crystal & symmetry & system & theory & cell volume per atom [Å³/atom] & observed \\
\hline
B$_6$NP$_2$As$_3$ & P3m1 & - & PBEsol & 12 & - \\
Ti$_6$ZnSn & P-6m2 & ε$_{biax}$ = -1% in the (11-20) plane & PBE & 17 & - \\
Na$_2$PtO$_2$ & Immm & ε$_{biax}$ = -1.2% in the (001) plane & PET-OMAD-S (machine-learned potential) & 13 & unstrained Na2PtO2 (Immm): volume = 13.71 Å³/atom (diffraction) \\
InGa$_3$Sb$_4$ & R3m & under an applied pressure of 8 GPa & r2SCAN & 27 & - \\
AlB$_4$N$_5$ & R3m & - & PET-MAD-S 1.6 (machine-learned potential) & 7 & - \\
Pt$_4$Se$_5$Te$_3$ & P3m1 & ε_[1-100] = +3%, uniaxial & PBE+D3(BJ) & 21 & - \\
rock-salt stannous sulfide & Fm-3m & - & WC & 24 & volume = 24.39 Å³/atom (diffraction) \\
Ba2ZrSnO6 & Fm-3m & at 4 GPa & PBEsol & 14 & - \\
Mg$_2$TiGeO$_6$ & R3 & under an applied pressure of 5 GPa & r2SCAN & 10 & - \\
Na2PtH6 & Fm-3m & +3% biaxial strain in the (001) plane & PBEsol & 11 & - \\
InAlO$_3$ & R32 & - & PBE & 11 & - \\
K2SnGeBr6 & Pm & - & PET-MAD-S 1.6 (machine-learned potential) & 35 & - \\
MgCdIn$_4$O$_8$ & F-43m & ε_[110] = -2%, uniaxial & SevenNet-0 (machine-learned potential) & 14 & - \\
LiAgO & F-43m & - & LDA & 12 & - \\
cubic diamond (carbon) & - & ε$_{biax}$ = -0.5% in the (111) plane & PBE & 6 & unstrained C (Fd-3m): volume = 5.67 Å³/atom (diffraction) \\
Mn$_2$NiS$_2$Se & P3m1 & ε$_{biax}$ = +2% in the (11-20) plane & PBEsol & 15 & - \\